First-principles data

[PBEsol] LaCo₂SiAs [I4mm, no. 107]: atomic volume = 16.0 A^3/atom
[PET-OMAD-S (machine-learned potential)] Ga₄PAs₂Bi [Amm2, no. 38]: atomic volume = 24.1 A^3/atom
[MACE-MPA-0+D3(BJ) (machine-learned potential)] NaLiBaSnO4 [I-4]: atomic volume = 15.0 A^3/atom
[PBEsol] MgCd3S2Se2 [R3m], at 1.5 GPa: atomic volume = 25.2 A^3/atom
[PBEsol] copper indium disulfide [R3m, no. 160]: atomic volume = 20.7 A^3/atom [measured: CuInS2 (I-42d): volume 21.22 Å³/atom (diffraction)]
[r2SCAN] In₂CH₂ [P-3m1, no. 164]: atomic volume = 17.4 A^3/atom
[MACE-MPA-0 (machine-learned potential)] titanium tantalum germanide (TiTaGe) [I4/mmm, no. 139]: atomic volume = 17.3 A^3/atom
[r2SCAN] intermetallic MgAl₅ [P-6m2, no. 187]: atomic volume = 16.9 A^3/atom